Simulation summary

Task: estimate the HSE06 result for trigonal ScLaO$_{3}$ (P3m1).
Answer: theoretical minimum direct band gap 5.256 eV
In the lab, ScLaO3 (Pnma) shows a band gap of 6.0 eV (onset of optical conductivity).

Q: What does vdW-DF-cx give for Be3MgS2Te2 (R3m)?
A: The mean atomic volume is 20.5 Å3/atom.

Task: estimate the r²SCAN+D3(BJ) result for monoclinic Mo$_{3}$WSe$_{3}$Te$_{5}$ (Pm) (+1.5% (001) biaxial strain).
Answer: maximum first-shell bond length around molybdenum 2.948 Å and out-of-plane strain normal to (001) -1.676 %

Task: estimate the r²SCAN result for orthorhombic Al$_{2}$Ru (Fddd) (+2% [100] uniaxial strain, lateral dimensions fixed).
Answer: lowest ω$_{opt}$(Γ) (< 0 if imaginary) 121.2 cm-1

Task: estimate the r²SCAN result for rhombohedral NiPt$_{2}$CoSi$_{2}$ (R3m) (pressure: 10 GPa).
Answer: a 3.778 Å, lattice constant c 19.02 Å, density 11.95 g cm⁻³, average nearest-neighbor distance 2.251 Å, smallest first-neighbour distance of cobalt 2.195 Å and maximum first-shell bond length around cobalt 2.292 Å

Q: What does r²SCAN give for orthorhombic In$_{8}$CuAg$_{3}$ (C222) (ε_[100] = -0.8%, uniaxial)?
A: The a is 5.540 Å, the b is 9.558 Å, the lattice constant c is 9.811 Å, the density is 8.347 g cm⁻³, the average nearest-neighbor distance is 2.854 Å and the smallest first-neighbour distance of copper is 2.770 Å.

Task: estimate the PBEsol result for orthorhombic Ta$_{2}$O$_{5}$ (Cmmm) (+1.6% (001) biaxial strain).
Answer: harmonic mean of the directional hole effective masses 2.053 m_e

Task: estimate the PBEsol result for tetragonal Cr$_{2}$NaO$_{4}$ (I4$_{1}$/amd) (in the NaMo$_{2}$O$_{4}$ lattice).
Answer: maximum local spin moment 2.321 μ_B

Task: estimate the PET-OMat-S (machine-learned potential) result for cubic ZrCaO$_{3}$ (Pm$\bar{3}$m) (pressure: 1.5 GPa).
Answer: lowest ω$_{opt}$(Γ) (< 0 if imaginary) -169.3 cm-1

Task: estimate the PBE result for hexagonal HfN (P6$_{3}$/mmc) (-1.5% (0001) biaxial strain) (remark: doubtful: the k-mesh, or the interpolation on it, may be too coarse).
Answer: average DOS within approximately ±0.2 eV of the Fermi level 0.265 states/eV per atom and average band velocity magnitude at E$_{F}$ 5.436 10⁵ m/s

Task: estimate the SevenNet-0 (machine-learned potential) result for monoclinic Mn$_{4}$ScEuP$_{4}$ (P2/m).
Answer: B$_{0}$ 91 GPa

Q: What does PBE give for orthorhombic Zn$_{2}$MgO$_{3}$ (Imm2) (ε_[010] = -2%, uniaxial)?
A: The strain energy is 1.921 meV per atom and the stress along the uniaxial loading direction (positive for tension) is -2.415 GPa.

Task: estimate the EAM (force field) result for cubic AlPtW$_{6}$ (Pm$\bar{3}$) (+1% (001) biaxial strain).
Answer: strain energy 5.864 meV per atom and half-trace of the in-plane stress tensor (compression negative) 5.578 GPa

Task: estimate the SevenNet-0+D3(BJ) (machine-learned potential) result for tetragonal ordered Hf$_{0.25}$Ti$_{0.75}$O$_{2}$ (P$\bar{4}$m2) (+0.5% (100) biaxial strain).
Answer: mean atomic volume 12.2 Å3/atom

Q: What does rev-vdW-DF2 give for monoclinic ordered Ti$_{0.5}$Zr$_{0.5}$Te$_{2}$ (P2/m) (ε_[010] = -1.2%, uniaxial) (remark: doubtful)?
A: The average DOS within approximately ±0.2 eV of the Fermi level is 0.379 states/eV per atom.

Q: What does PBEsol give for HgZnSeTe (R3m) (on the lattice of CdZnSeTe)?
A: The lowest ω$_{opt}$(Γ) (< 0 if imaginary) is 28.67 cm-1.